SrTb2Fe2O7 (P42/mnm): theory against experiment

### Volume
| source | value | notes |
|---|---|---|
| r²SCAN+U+rVV10 | 12.23 Å³/atom | calculated |
| r²SCAN+U | 12.35 Å³/atom | calculated |
| lab | 12.42 Å³/atom | diffraction |